DFT results

Compound, Space group, Case, Functional, Remark, ω_max(Γ) [cm-1], measured
IrNiCu, I4mm, on the lattice of CoNiCu, r2SCAN meta-GGA, without LO-TO splitting, 321, -
CdO, Fm-3m, +0.8% biaxial strain in the (001) plane, PET-OMAD-S (machine-learned potential), without LO-TO splitting, 284, "unstrained CdO (rocksalt, Fm-3m): highest zone-centre phonon = 262 cm⁻¹ (infrared measurements)"
β-InSe, -, "+2% uniaxial strain along [1-100], other dimensions held", PET-OMat-S+D3(BJ) (machine-learned potential), without LO-TO splitting, 217, unstrained InSe (P63/mmc): highest zone-centre phonon = 227 cm⁻¹ (micro-Raman at room temperature)
Li2CuPS4, I-4, -, r2SCAN meta-GGA, without LO-TO splitting, 511, -
Fe2Co3Ge, P-3m1, -3% uniaxial strain along [0001], MACE-MPA-0 (machine-learned potential), without LO-TO splitting, 285, -
YCrF6, R-3, on the lattice of BiCrF6, PET-OMat-S (machine-learned potential), doubtful: it relaxed to a cell whose proportions differ from the given one's by over 8%; without LO-TO splitting, 601, -
Cr2RhAu5, I4/mmm, -, PET-OMat-S (machine-learned potential), without LO-TO splitting, 195, -
Sn3TeSe8, R-3m, +2.25% shear strain between [11-20] and [0001], rVV10, without LO-TO splitting, 222, -
ZnSc2ZrN4, I-4, -, HSE06 hybrid DFT, without LO-TO splitting, 705, -
Ga5As4Sb, R3m, -, DFT (PBEsol), without LO-TO splitting, 263, -
CuGa3As2Se2, P-4m2, -, DFT (PBEsol), without LO-TO splitting, 270, -
AuAlSe2, P-4m2, -, rVV10, without LO-TO splitting, 268, -
NaLiCdO2, C2/m, -, r2SCAN meta-GGA, without LO-TO splitting, 559, -
FeB, P-6m2, "+2.25% biaxial strain in the (11-20) plane, other dimensions held", PET-OMAD-S (machine-learned potential), without LO-TO splitting, 605, -
Cs3RbTe2, P-4m2, -0.75% biaxial strain in the (001) plane, HSE06 hybrid DFT, without LO-TO splitting, 78, -
Nb2Ti2GeSi, P4mm, -, r2SCAN meta-GGA, without LO-TO splitting, 403, -